BeLi2O2 [Iba2], compare: structure | RPBE | volume calculated with the RPBE functional: 8.19 Å^3/atom | formation energy computed using the RPBE functional: -2.047 eV per atom
As2Au3NaRb2 [R-3m] | r2SCAN+rVV10 | incompressibility: 30 GPa
HfK2S3 [Fddd] | r2SCAN | theoretical electronic band gap: 2.50 eV
In4K2O7 [P-31m] | r2SCAN | formation energy: -1.78 eV per atom
MgMnSn [P4/nmm] | HSE06 | theoretical electronic band gap: 0.00 eV
Cu4NbS4Cl [Ima2] | HSE06 | theoretical direct band gap: 1.69 eV
Co2LiSb6 [R-3] | r2SCAN | ρ_calc: 7.38 g/cc | energy above the convex hull of competing phases: 113 meV atom⁻¹ | cohesive energy of the solid: 3.04 eV per atom | electronic DOS g(EF): 0.26 per eV per atom
Rb2NaBiF6 [Fm-3m] | HSEsol | formation energy: -2.70 eV per atom
GeMn7O24Pr8 [P-1] | r2SCAN+U | V/N: 12.1 Å^3/atom
MnNb2O6 [P42/mnm] | r2SCAN+U | magnetic moment per atom: 0.00 Bohr magnetons per atom
F6MgSi [P2_1/c] | GW (G₀W₀@r2SCAN) | theoretical electronic band gap: 13.69 eV
Cs2NiO2 [I4/mmm] | the learned potential PET-OMATPES | energy above the crystal of the most stable alternative structure found, with both relaxed and evaluated by a machine-learned potential: 35 meV atom⁻¹
KSe2Ta [P6_3/mmc] | r2SCAN | rigidity modulus: 44 GPa | Young's modulus (Y): 108 GPa
rosiaite (O6PbSb2) | HSE06 | theoretical direct band gap: 3.86 eV | ρ_calc: 6.84 g/cc | energy above the convex hull of competing phases: -108 meV atom⁻¹
La3Pd4Zn4 [Immm] | r2SCAN | ρ_calc: 8.15 g/cc | energy above the convex hull of competing phases: -11 meV atom⁻¹ | cohesive energy of the solid: 3.82 eV per atom | electronic DOS g(EF): 0.49 per eV per atom
SSeTh [P2_1/c] | HSE06 | theoretical direct band gap: 2.87 eV
LaOSe [Cmce] | r2SCAN+rVV10 | V/N: 20.7 Å^3/atom
Sr3V2O8 [R-3m] | PBE | theoretical direct band gap: 3.76 eV [experiment: band gap 3.45 eV (powder, 295 K, UV-visible diffuse reflectance)]
Fe2Ge2Sr [I4/mmm] | PBE | ρ_calc: 6.16 g/cc | energy above the convex hull of competing phases: 46 meV atom⁻¹ | cohesive energy of the solid: 4.05 eV per atom | electronic DOS g(EF): 0.48 per eV per atom
Li2ReI6 [P-62m] | r2SCAN+rVV10 | V/N: 31.7 Å^3/atom
Cs3LiPb4 [Pmmn] | r2SCAN | ρ_calc: 5.48 g/cc | energy above the convex hull of competing phases: 16 meV atom⁻¹ | cohesive energy of the solid: 2.25 eV per atom
MnTa4N5 [Cmcm] | r2SCAN | site magnetic moment (max.): 3.42 μB | magnetic polarization J: 0.00 T | absolute value of the spin polarization at EF: 0.0 %
Pa4U [C2/m] | r2SCAN | V/N: 23.9 Å^3/atom
Co2LiS2 [P-4m2] | r2SCAN | ρ_calc: 3.85 g/cc | cohesive energy of the solid: 4.04 eV per atom | electronic DOS g(EF): 0.37 per eV per atom